We ran DFT-HSE06 on Zn5S4Te in P3m1, #156 (-1% uniaxial strain along [1-100]) and found that its theoretical band gap is 1.0 eV. We ran DFT-r2SCAN on Fe2Ga2S5 in P-3m1, #164 (-1.2% uniaxial strain along [11-20]) (remark: not the ground state) and found that its net magnetic moment μ is 0.9 Bohr magnetons per atom. We ran PET-MAD-S 1.6 (machine-learned potential) on Pt6SnPb5 in R32, #155 (-2.25% biaxial strain in the (0001) plane, other dimensions held) and found that its energy difference ΔE with respect to the unstrained lattice is 15.12 meV/atom and its avg. in-plane stress (+ = tension) is -5.135 GPa. We ran MACE-MPA-0 (machine-learned potential) on Ag2AuZn3 in R-3m, #166 and found that its B_0 is 88 GPa. We ran MVS on Al2At3 in I41/amd, #141 (remark: doubtful: the k-mesh, or the interpolation on it, may be too coarse) and found that its electronic density of states near the Fermi level (within about 0.2 eV) is 0.282 states/eV per atom. When CaMgSe2 in P4/mmm, #123 is calculated with DFT-PBEsol, the polycrystalline longitudinal sound velocity is 5.156 km s⁻¹, the polycrystalline transverse sound velocity is 3.046 km s⁻¹ and the θ_D^el is 353.4 K. When ZrTa3Al2 in Fmm2, #42 is calculated with DFT-PBEsol (remark: without LO-TO splitting), the top zone-centre optical mode is 459 cm^-1. When Se2PtS6 in C2/m is calculated with HSE06+D3(BJ), the V/N is 20 Å3/atom. When La5AgS8 in F-43m, #216 is calculated with DFT (LDA), the V/N is 29 Å3/atom. When Y2S3 in C2/m is calculated with DFT-HSE06, the V/N is 26 Å3/atom. In the lab, Y2S3 (P21/m) shows a volume of 23.57 Å³/atom (293 K, diffraction). When Hf3TaC in Pm-3m is calculated with DFT-PBEsol, the wavenumber of the lowest-lying optical phonon at the Brillouin zone centre (negative if imaginary) is 104.8 cm^-1. When TlCu3O2 in P2 (at 10 GPa) is calculated with DFT-PBEsol (remark: without LO-TO splitting), the top zone-centre optical mode is 691 cm^-1.